Calculated properties

compound & symmetry & system & lab value & theory & remark & result \\
\hline
Cs3BiO4 & Imm2 & - & - & BEEF-vdW & - & CBM effective mass 0.63 mₑ \\
cobalt digermanide (CoGe$_2$) & P4$_2$/mnm, no. 136 & - & - & LDA & - & electronic DOS in a window of about ±0.2 eV centered on the Fermi energy 0.492 states/eV per atom \\
C$_8$H$_4$P$_2$ & P2$_1$/c, no. 14 & - & - & TASK & doubtful & CBM effective mass 1.56 mₑ \\
Cs2NpI6 & Fm-3m & - & - & PBEsol & without LO-TO splitting & highest Γ-point phonon frequency 152 cm⁻¹ \\
PtNiF$_2$ & R$\bar{3}$m, no. 166 & - & - & HSE06 & - & highest spin magnetic moment among all atomic sites 1.733 μ_B \\
MoPd8 & I4/mmm & +0.75% biaxial strain in the (001) plane & - & MACE-MPA-0 (machine-learned potential) & - & E(ε) − E(0) 0.908 meV/atom; mean in-plane stress σ$_∥$ (positive = tensile) 1.235 GPa \\
MnWP$_2$ & P6$_3$/mmc, no. 194 & - & - & PBEsol & - & formation energy -0.6 eV atom⁻¹ \\
SnPtS$_4$ & P3m1, no. 156 & - & - & PET-OMAD-S+D3(BJ) (machine-learned potential) & doubtful: it relaxed to a cell whose proportions differ from the given one's by over 8% & c$_{44}$ 20.39 GPa; ν$_{VRH}$ 0.280 \\
V3Fe2 & C2/m & - & - & HSE06 & - & calculated band gap E$_g$ 0.0 eV \\
In$_2$GeS$_4$ & I$\bar{4}$m2, no. 119 & - & - & PET-OMat-S (machine-learned potential) & without LO-TO splitting & highest Γ-point phonon frequency 301 cm⁻¹ \\
Os$_6$BSi$_2$ & P$\bar{6}$2m, no. 189 & - & - & PBEsol+SOC & - & electronic DOS in a window of about ±0.2 eV centered on the Fermi energy 0.650 states/eV per atom \\
YZr2Co3 & P4/mmm & - & - & MACE-MPA-0 (machine-learned potential) & without LO-TO splitting & highest Γ-point phonon frequency 189 cm⁻¹ \\
Nb$_2$MoIrO$_8$ & Imm2, no. 44 & - & - & r2SCAN & - & volume 11 Å³ per atom \\
Ag$_7$Cu & C2/m, no. 12 & - & - & HSE06 & - & electronic DOS in a window of about ±0.2 eV centered on the Fermi energy 0.216 states/eV per atom \\
Hf$_3$ZrO$_8$ & Cmmm, no. 65 & - & - & r2SCAN & - & formation energy -3.7 eV atom⁻¹ \\
Sc$_3$Y$_2$Al$_2$N$_7$ & R3m, no. 160 & - & - & r2SCAN & - & formation energy -1.8 eV atom⁻¹ \\
BaMgAg$_2$Nb$_2$O$_8$ & P$\bar{3}$, no. 147 & - & - & PBEsol & doubtful: two programs disagree under PBEsol & formation energy -2.2 eV atom⁻¹ \\
Ti2W10Al3Cu & Fmm2 & +3% biaxial strain in the (001) plane & - & EAM (force field) & - & volume 17 Å³ per atom \\
VAl$_4$ & I4/m, no. 87 & - & - & HSE12s & - & volume 15 Å³ per atom \\
Mg$_2$YAsO$_6$ & R3, no. 146 & ordered, space group R3, 23% unlike pairs & - & DD-RSH-CAM & - & calculated band gap E$_g$ 7.3 eV \\
NiAg2Mn2O6 & R-3 & - & - & HSE06 & not the ground state & calculated band gap E$_g$ 2.5 eV \\
Pb3ZnTaNbO9 & P3m1 & - & - & MACE-MPA-0 (machine-learned potential) & - & formation energy -2.1 eV atom⁻¹ \\
2H-germanium & - & biaxial ε$_∥$ = +4.5%, (11$\bar{2}$0) plane & unstrained Ge (Fd-3m): volume = 22.64 Å³/atom (298 K, diffraction) & HSE06 & - & volume 25 Å³ per atom \\
Pd9NiIn2 & P4/mmm & - & - & mBEEF & - & electronic DOS in a window of about ±0.4 eV centered on the Fermi energy 0.811 states/eV per atom; spin polarisation in the vicinity of the Fermi level -20.90 %; highest spin magnetic moment among all atomic sites 1.085 μ_B \\
NbCoNiCu & Pmmm, no. 47 & - & - & SevenNet-0 (machine-learned potential) & doubtful: it relaxed to a cell whose proportions differ from the given one's by over 8% & G$_{Hill}$ 43.13 GPa; VRH-averaged elastic modulus E 120.7 GPa; ν$_{VRH}$ 0.399; polycrystalline longitudinal sound velocity 5.350 km/s; aggregate shear-wave velocity V$_S$ 2.191 km/s; elastic Debye temperature θ$_D$ 316.8 K \\
ZrSnSSe$_3$ & Cm, no. 8 & biaxial ε$_∥$ = +1.6%, (100) plane & - & HISS & doubtful & calculated direct band gap 0.846 eV \\
C$_6$H$_8$Br$_2$N$_2$Ni & P2/c, no. 13 & - & - & rVV10 & - & lowest optical phonon frequency at Γ (imaginary shown as negative) 18.03 cm⁻¹ \\
LuInCl$_6$ & C2/c, no. 15 & - & - & PET-MAD-S 1.6+D3(BJ) (machine-learned potential) & - & formation energy -2.0 eV atom⁻¹ \\
LaInHgTe$_3$ & Cmcm, no. 63 & - & - & PET-OMat-S (machine-learned potential) & - & volume 35 Å³ per atom \\
In$_5$GaN$_3$As$_3$ & Cm, no. 8 & - & - & MACE-MPA-0 (machine-learned potential) & - & formation energy 0.0 eV atom⁻¹ \\
MgCd$_2$Sc$_6$Pb$_3$ & C2/m, no. 12 & - & - & PBEsol & - & formation energy -0.4 eV atom⁻¹ \\
GeBi$_2$Se$_2$Te$_2$ & R$\bar{3}$m, no. 166 & - & - & GFN1-xTB (tight binding) & doubtful: it relaxed to a cell whose proportions differ from the given one's by over 8% & volume 25 Å³ per atom \\